Calculated properties

Cu2STe (I-42d, #122); LDA; near-Fermi-level density of states (DOS, window half-width ≈ 0.2 eV): 0.678 states/eV per atom
Ba2CuIrGe6 (Amm2, #38); GGA-PBEsol; near-Fermi-level density of states (DOS, window half-width ≈ 0.2 eV): 0.400 states/eV per atom; Hill shear modulus: 42.71 GPa; Hill-averaged Young's modulus: 108.2 GPa; νH: 0.267; polycrystalline P-wave velocity: 4.163 km/s; polycrystalline transverse sound velocity: 2.348 km/s
α-Co (P6_3/mmc, #194), -2% [1-100] uniaxial strain; mBEEF (remark: doubtful: this method may have relaxed the cell to another structure than the given one); near-Fermi-level density of states (DOS, window half-width ≈ 0.2 eV): 0.910 states/eV per atom; mean magnitude of the group velocity on the Fermi surface: 4.758 10⁵ m/s; spin polarization near EF: -69.46 %; maximum local spin moment: 1.976 μ_B; ΔE vs. the undeformed cell: -83.20 meV per atom; axial stress under uniaxial loading (tensile positive): 13.15 GPa; vs observed: unstrained Co (P63/mmc): ordered moment = 1.71 μB (powder, for Co)
CoGe2N2S2 (C2/m, #12), external pressure of 2 GPa; revTPSS; near-Fermi-level density of states (DOS, window half-width ≈ 0.2 eV): 0.351 states/eV per atom
MgYPdRh (F-43m, #216); M06-SX (remark: doubtful: the average over energy may be far from the value at the Fermi level itself, and can even change the other way); near-Fermi-level density of states (DOS, window half-width ≈ 0.2 eV): 0.317 states/eV per atom
Si3C (C2/m, #12), -0.75% isotropic strain within the (001) plane; GGA-PBEsol; near-Fermi-level density of states (DOS, window half-width ≈ 0.2 eV): 0.261 states/eV per atom
Ti3ReNi2 (P4/mmm, #123), -3% [100] uniaxial strain; r2SCAN+rVV10; near-Fermi-level density of states (DOS, window half-width ≈ 0.2 eV): 0.971 states/eV per atom; axial stress under uniaxial loading (tensile positive): -6.523 GPa
NiCu2 (I4/mmm, #139); BEEF-vdW; near-Fermi-level density of states (DOS, window half-width ≈ 0.2 eV): 0.689 states/eV per atom; mean magnitude of the group velocity on the Fermi surface: 4.335 10⁵ m/s
PtPd2Au (P4/mmm, #123), at the lattice parameters of PtPd2Cu; HSE; near-Fermi-level density of states (DOS, window half-width ≈ 0.2 eV): 0.722 states/eV per atom; mean magnitude of the group velocity on the Fermi surface: 4.874 10⁵ m/s
Mg2Sc2Cu (I4/mmm, #139), -1% [100] uniaxial strain; OFR2; near-Fermi-level density of states (DOS, window half-width ≈ 0.2 eV): 0.726 states/eV per atom
ZnLaRu2Ge2 (P4mm), on the lattice of MgLaRu2Ge2; r²SCAN; near-Fermi-level density of states (DOS, window half-width ≈ 0.2 eV): 0.368 states/eV per atom; intraband plasma frequency ωp (isotropic average): 2.917 eV; intraband plasma energy for polarisation parallel to the basal plane: 3.020 eV; c-axis unscreened plasma energy: 2.698 eV; orientationally averaged ρλ figure of merit: 25.52 10⁻¹⁶ Ω m²; resistivity–mean free path product in the basal plane: 23.02 10⁻¹⁶ Ω m²
LaAuZn (P-6m2, #187); LAK; near-Fermi-level density of states (DOS, window half-width ≈ 0.2 eV): 0.767 states/eV per atom; mean magnitude of the group velocity on the Fermi surface: 4.322 10⁵ m/s
TiZnNi6 (Cmmm, #65); GGA-PBEsol; near-Fermi-level density of states (DOS, window half-width ≈ 0.2 eV): 1.231 states/eV per atom; Hill shear modulus: 79.38 GPa; Hill-averaged Young's modulus: 210.9 GPa; νH: 0.329; polycrystalline P-wave velocity: 5.986 km/s; polycrystalline transverse sound velocity: 3.024 km/s
Sc3CoAl3Ga2 (P-62m); HSE; near-Fermi-level density of states (DOS, window half-width ≈ 0.2 eV): 0.305 states/eV per atom
Sc2ZrAlN (P4/mmm, #123); LDA+SOC; near-Fermi-level density of states (DOS, window half-width ≈ 0.2 eV): 0.509 states/eV per atom
Ca2La4CoNi3 (Cm, #8); vdW-DF3-opt1; near-Fermi-level density of states (DOS, window half-width ≈ 0.2 eV): 0.875 states/eV per atom